Simulation summary

Compound & Space group & System & Theory & Calculated E$_g$ [eV] & experiment \\
\hline
beta-Ga$_2$O$_3$ & - & (100)-oriented surface, 11.9-Å-thick slab & PBE+D3 & 2.24 & bulk Ga2O3 (β, C2/m): optical gap = 4.7 eV (single crystal, (100) face, UV transmission) \\
Ta$_2$Si & No. 140 & (101)-oriented surface, 5.9-Å-thick slab & PBEsol & 0.00 & bulk Ta2Si (I4/mcm): band gap = 0 eV (metallic, no gap) \\
anatase-type ZrO$_2$ & - & (110)-oriented surface, 7.0-Å-thick slab & HSE06@PBE & 5.29 & bulk ZrO2 (phase not stated): band gap = 5.8 eV (indirect) \\
MoW3Te8 & - & sheet & LDA & 1.24 & - \\
ordered Hf$_{0.2}$Zr$_{0.8}$N & No. 71 & - & RPBE & 0.00 & - \\
SnGeSb4Te2Se6 & - & sheet & PBE & 0.41 & - \\
AlN & F-43m & (110) surface, 6.2 Å film & PBEsol & 2.49 & bulk AlN (zincblende, F-43m): band gap = 5.34 eV \\
MgO & - & (110)-oriented surface, 8.9-Å-thick slab & HSE06@PBE & 3.67 & bulk MgO (Fm-3m): band gap = 7.8 eV (direct) \\
SnO$_2$ & No. 152 & (0001)-oriented surface, 10.4-Å-thick slab & HSE06 & 3.31 & bulk SnO2 (P42/mnm): band gap = 3.6 eV (bulk) \\
wurtzite ZnS & - & (10$\bar{1}$0)-oriented surface, 6.6-Å-thick slab & HSE06@PBE & 3.59 & bulk ZnS (2H, P63mc): band gap = 3.91 eV (2 K, gap at Gamma) \\
ordered GeS$_{0.5}$Se$_{0.5}$ & No. 8 & (010)-oriented surface, 9.6-Å-thick slab & HSEsol & 0.95 & bulk GeS0.5Se0.5 (alloy, Pnma): band gap = 1.38 eV (polarised absorption and photoreflectance) \\
AsSbCl3I3 & P3 & two-dimensional structure, N = 2 layers & HSE06 & 3.42 & - \\